| compound | space group | system | theory | remark | maximum zone-center phonon frequency (no LO-TO splitting) [1/cm] | measured |
|---|---|---|---|---|---|---|
| MgCu2SiS4 | I-42m, No. 121 | (001) in-plane biaxial strain of +2.25%, no out-of-plane cell relaxation | GGA-PBEsol | without LO-TO splitting | 472 | - |
| BiSb3P4Se4 | P1 | - | rVV10 | without LO-TO splitting | 376 | - |
| In3Al2AsSb4 | R3m, No. 160 | - | r2SCAN meta-GGA | without LO-TO splitting | 349 | - |
| HfTi2Pt4As4 | I-42m, No. 121 | - | r2SCAN meta-GGA | without LO-TO splitting | 294 | - |
| Ba2Sr3Pd | Immm, No. 71 | - | HSE06 hybrid DFT | without LO-TO splitting | 128 | - |
| CoAuAgIn2 | P3m1, No. 156 | - | MACE-MPA-0 (machine-learned potential) | without LO-TO splitting | 183 | - |
| CdS (cadmium(II) sulfide) | R3m, No. 160 | - | r2SCAN+D4 | without LO-TO splitting | 299 | CdS (F-43m): highest zone-centre phonon = 246 cm⁻¹ (film, 4.1 nm, 100 K, in situ resonant Raman) |
| Zr3Pd4As4 | I-42m, No. 121 | constrained to the Zr3Pd4Sb4 lattice | r2SCAN meta-GGA | without LO-TO splitting | 188 | - |
| MgPdZn2 | I4/mmm, No. 139 | - | r2SCAN meta-GGA | without LO-TO splitting | 281 | - |
| RbLiZnS2 | C2/c, No. 15 | - | r2SCAN meta-GGA | without LO-TO splitting | 365 | - |
| ZnO (zinc(II) oxide) | P3m1, No. 156 | (0001)-plane biaxial strain: -2.4% | GGA-PBEsol | without LO-TO splitting | 568 | unstrained ZnO (P63mc): highest zone-centre phonon = 551.7 cm⁻¹ (single crystal, 10 K, inelastic neutron scattering) |
| L12 FePt3 | Pm-3m | +1.6% biaxial strain in the (001) plane | GGA-PBEsol | not the ground state; without LO-TO splitting | 192 | - |
| Ba2HfZrO6 | Fm-3m, No. 225 | (001)-plane biaxial strain: -3% | GGA-PBEsol | without LO-TO splitting | 893 | - |
| CH5NO2 | Pc, No. 7 | external pressure of 3 GPa | rVV10 | without LO-TO splitting | 3186 | - |
| Y2Au2Zn | Cmmm | - | GGA-PBEsol | without LO-TO splitting | 184 | - |
| BN (boron nitride) | Fmm2, No. 42 | - | rVV10 | without LO-TO splitting | 1327 | BN (hexagonal, P63/mmc): highest zone-centre phonon = 1370 cm⁻¹ (Lorentz oscillator parameters from literature infrared data) |